Computed values

At the r²SCAN level, La2Al3O6N (P-421m) shows an E<sub>f</sub> of -3.21 eV per atom. At the r2SCAN+U level, FeAuO<sub>2</sub> (01-12) (R-3m, rhombohedral) shows a valence band maximum below the vacuum level of 5.07 eV. According to r²SCAN, Cu<sub>9</sub>Cd<sub>3</sub>GeSb<sub>3</sub>Se<sub>13</sub> (R3, rhombohedral) has a compression modulus of 51 GPa. At the r²SCAN level, Hf<sub>3</sub>Ti<sub>2</sub>TaN<sub>6</sub> (Cm, monoclinic) shows a compression modulus of 273 GPa. At the perturbation theory (r2SCAN) level, chalcopyrite silver indium telluride (temperature: 600, bands: hse06, carriers: electrons, doping: 19) shows an ε<sub>inf</sub> specified in the AMSET settings of 9.7. According to AMSET without the carriers' screening of phonons (r2SCAN's bands fitted to HSE06's, with spin-orbit coupling), Na<sub>2</sub>InAlSn<sub>4</sub> (P2<sub>1</sub>, monoclinic) (temperature: 900, bands: hse06, carriers: electrons, doping: 19) has a polar optical phonon (POP) fraction of intrinsic electron scattering at 900 K of 88 %, a Fröhlich scattering rate for electrons in the pristine material at 900 K of 33.7 per ps and a Seebeck coefficient calculated with AMSET at 900 K and an electron concentration of 10¹⁹ cm⁻³ of -319 μV/K. At the r2SCAN+U with independent particles and r2SCAN+U's gap level, 2H-cuprous ferrite (P6<sub>3</sub>/mmc, hexagonal) shows a high-frequency dielectric constant ε<sub>∞</sub> in the independent-particle approximation of 7.99, an α(589 nm) of 11.65 per μm and a maximum theoretical power conversion efficiency (PCE) of a solar absorber layer 30 nm thick of 14.3 %. According to r2SCAN+U, Mg<sub>4</sub>VO<sub>5</sub> (R-3m, rhombohedral) (temperature: 300) (remark: without scattering by spins) has a directionally averaged isotopically pure lattice thermal conductivity κ<sub>lat</sub> at 300 K from the Boltzmann transport equation with r²SCAN+U of 26.19 W/mK. At the r2SCAN+rVV10 level, K<sub>5</sub>Na<sub>2</sub>Ca<sub>2</sub>Te<sub>3</sub> (P-3m1, trigonal) shows an elastic shear modulus of 4 GPa and an elastic modulus of 10 GPa. At the r2SCAN+rVV10 level, K<sub>2</sub>MnV<sub>2</sub>O<sub>7</sub> (P-42<sub>1</sub>m, tetragonal) shows a largest atom-resolved magnetic moment of 3.87 μ_B, a magnetisation μ<sub>0M</sub> of 0.00 T and an energy gain of the FM state over the most stable alternative spin configuration of -4 meV per magnetic atom. According to r2SCANh, SrAg<sub>2</sub>O<sub>4</sub> (I4<sub>1</sub>/a, tetragonal) has a computed minimum vertical gap between the valence and conduction bands of 2.27 eV and a crystal density of 6.40 g/cc. At the r²SCAN level, CaB<sub>3</sub>C (P4/mbm, tetragonal) shows a computed bandgap energy of 0.00 eV. According to r²SCAN, CsRbHfWB2O9 (Cc) has a high-frequency relative permittivity of 2.60, a lowest Γ-point optical vibrational wavenumber of 12 cm^-1 and a maximum zone-center phonon frequency with LO-TO splitting of 1434 cm^-1. According to r²SCAN, Tc2Os7C (P-6m2) has a crystal density of 19.39 g/cc, an energy relative to the most stable decomposition products of 48 meV/atom, a cohesive energy (E<sub>coh</sub>) of 7.71 eV per atom and a DOS(E<sub>F</sub>) of 0.54 per eV per atom. According to r²SCAN, the (10-11) surface of AgCrS2 (R3m) has a surface energy of 0.67 J/m2. According to r²SCAN, HfCuSi (Pnma, orthorhombic) has a crystal density of 9.98 g/cc, an energy relative to the most stable decomposition products of -37 meV/atom, a cohesive energy (E<sub>coh</sub>) of 5.61 eV per atom and a DOS(E<sub>F</sub>) of 0.39 per eV per atom. According to r²SCAN, Lu<sub>2</sub>CrTh<sub>3</sub>O<sub>12</sub> (P-42m, tetragonal) (temperature: 300) has a κ<sub>ph</sub> ∥ c (300 K, BTE, r2SCAN) of 2.64 W/mK. According to r²SCAN, BeZnSb<sub>4</sub> (P4<sub>1</sub>, tetragonal) has an elastic shear modulus of 29 GPa and an elastic modulus of 72 GPa. At the strained cells' stresses (r2SCAN+rVV10) level, YInTeSe (R3m) (temperature: 300, bands: hse06, carriers: electrons, doping: 19) shows a longitudinal (P-wave) modulus fed into AMSET of 66 GPa. According to r2SCAN+rVV10, KBaCu<sub>2</sub>Sb<sub>2</sub> (P-3m1, trigonal) has a mean atomic volume of 28.8 Å³ per atom. According to Boltzmann equation in PET-MAD, on a structure that the potential relaxed and DFT didn't, Cu<sub>9</sub>Cd<sub>3</sub>SnSb<sub>3</sub>S<sub>13</sub> (R3, rhombohedral) (temperature: 300) has an off-diagonal share of the lattice thermal conductivity at 300 K in an MLIP-based BTE calculation of 46.13 %, a relative contribution of four-phonon processes to the scattering of heat-carrying modes at 300 K, from the Boltzmann transport equation with a machine-learned potential of 16.3 %, a κ-weighted median phonon MFP (MLIP, BTE, 300 K) of 14.7 nm, a lattice thermal conductivity along the a axis at 300 K from the Boltzmann transport equation with a machine learning interatomic potential of 0.48 W/mK, a κ<sub>ph</sub>,b (300 K, MLIP + BTE) of 0.48 W/mK and a lattice thermal conductivity along the c axis at 300 K (BTE, MLIP) of 0.53 W/mK. At the r²SCAN level, the (100) surface of CoMn4N5 (I4/m) shows an E<sub>vac</sub> − E<sub>F</sub> of 3.97 eV. At the HSE06 level, GeWO<sub>4</sub> (C2/m, monoclinic) shows a computed bandgap energy of 1.07 eV. At the r²SCAN level, TaBi<sub>7</sub>H<sub>2</sub> (P-3, trigonal) shows an E<sub>f</sub> of 0.08 eV per atom. At the an index that was given by hand level, InSn<sub>3</sub>As (Imm2, orthorhombic) (gap: HSE06, wavelength: 365, period: 100, width: 30, height: 150) (remark: with an index that was given by hand) shows a 365 nm extinction ratio as a wire-grid polarizer of 64.7 dB, a wire-grid polarizer transmittance at 365 nm of 58 %, a film n at 365 nm of 3.98 and a 365 nm k value of the film of 2.51. At the r²SCAN level, zinc-blende boron arsenide (211) (remark: may be polar) shows a surface energy of 1.91 J/m2. At the PBEsol, for the best-conducting or the mean polarisation level, PbCuOSe (P4/nmm, tetragonal) (wavelength: 555, thickness: 200) (remark: above a zero of ε1 at 1.47 eV that is too damped to count) shows a lowest plasmon energy ħω_p (highest-conductivity or averaged polarization) of 12.24 eV. According to r2SCAN+rVV10, B2 YCu has a width of the energy window where the principal components of Re ε differ in sign of 0.00 eV, a chroma √(a*² + b*²) of 8, a L* value of 68, an a* of 6, a b* color value (+ yellow, − blue) of 5 and a minimum plasma energy over polarizations of 5.40 eV. According to r²SCAN, Mn<sub>3</sub>CoB<sub>4</sub> (Cmc2<sub>1</sub>, orthorhombic) has a mean atomic volume of 8.2 Å³ per atom. According to r²SCAN, boron nitride (BN) (Pm-3n, cubic) has a mean atomic volume of 15.1 Å³ per atom. When BN (F-43m) is measured, the volume is 5.91 Å³/atom (diffraction). At the r2SCAN+U level, CaMn<sub>4</sub>O<sub>5</sub> (P-1, triclinic) shows a compression modulus of 149 GPa. According to r2SCAN, of the electrons alone, at long wavelengths, metaboric acid (HBO<sub>2</sub>) (C2, monoclinic) has a birefringence Δn of 0.081 and a refractive index of 1.651. Measurements on HBO2 (metaborite, cubic, P-43n) find a refractive index of 1.618 (at 589 nm).